Tl2NbSe2 (space group R3m); r2SCAN+rVV10; volume per atom 25.4 Å^3/atom
LiTcO4 (lithium pertechnetate) (space group F-43m, cubic); r2SCAN; density 1.89 g/cm³; signed distance to the hull of all other phases (positive above) 27 meV/atom; cohesion energy 4.97 eV/atom
Sn(SO4)2 (space group P21/c); HSE06; volume per atom 13.4 Å^3/atom
Yb3SiO (space group Pnma), (021) surface; r2SCAN+rVV10 (remark: perhaps lowered by a distortion); surface energy per unit area 1.35 J m⁻²
F12LiMg4Rh (space group I41md, tetragonal); r2SCAN; compression modulus 93 GPa
SSr2Te (space group R-3m, rhombohedral); HSE06; calculated smallest direct band-gap energy E_g,dir 3.10 eV; calculated electronic band gap E_g with SOC included 2.15 eV
RuSi2O6 (space group P42/mnm); r2SCAN; density 5.36 g/cm³; signed distance to the hull of all other phases (positive above) 166 meV/atom; cohesion energy 5.88 eV/atom
Pd13Tl3 (space group Amm2), (111) surface; r2SCAN (remark: on the Pd7Tl side of (111), next to Pd); r2SCAN H2O* dissociation barrier 1.06 eV; E_a(H2O(g) dissociative adsorption, r2SCAN) 0.64 eV; adsorption energy ΔE_ads of H2O dissociated into neighboring fragments, calculated with r2SCAN 0.10 eV; DFT-r2SCAN transition-state energy for bond cleavage in H2O 0.64 eV
SrSO4 (strontium sulfate) (space group Ia-3d, cubic); PBEsol; ΔH_f -2.20 eV/atom; vs experiment: SrSO4 (Pnma): formation enthalpy -1453.1 kJ/mol, or -2.5101 eV/atom (298 K)
Ta4W4CuCd (space group C2/m); r2SCAN; volume per atom 16.7 Å^3/atom
Bi4Cu4O4S5 (space group P2/m); r2SCAN+rVV10; compression modulus 78 GPa
Ni2Y (space group P6/mmm, hexagonal); r2SCAN; volume per atom 17.1 Å^3/atom; vs experiment: Ni2Y (Fd-3m): volume 15.43 Å³/atom (diffraction)
Be4Se3Te (space group P3m1, trigonal); r2SCAN+rVV10; volume per atom 18.4 Å^3/atom
GdI4Na (space group P2/m, monoclinic); HSE06; calculated E_g 3.50 eV
OsSeTe (space group P213, cubic); r2SCAN+rVV10; density 11.06 g/cm³; cohesion energy 4.75 eV/atom
(0001) AgBr8C4Hf8 surface (space group P-3m1, trigonal); the study of adsorption in HSE06 (starting from r2SCAN's structures); HSE06 adsorption energy of H -0.50 eV; E_ads of OH (HSE06) 0.06 eV; HSE06 adsorption energy difference E_ads(H) − E_ads(OH) -0.56 eV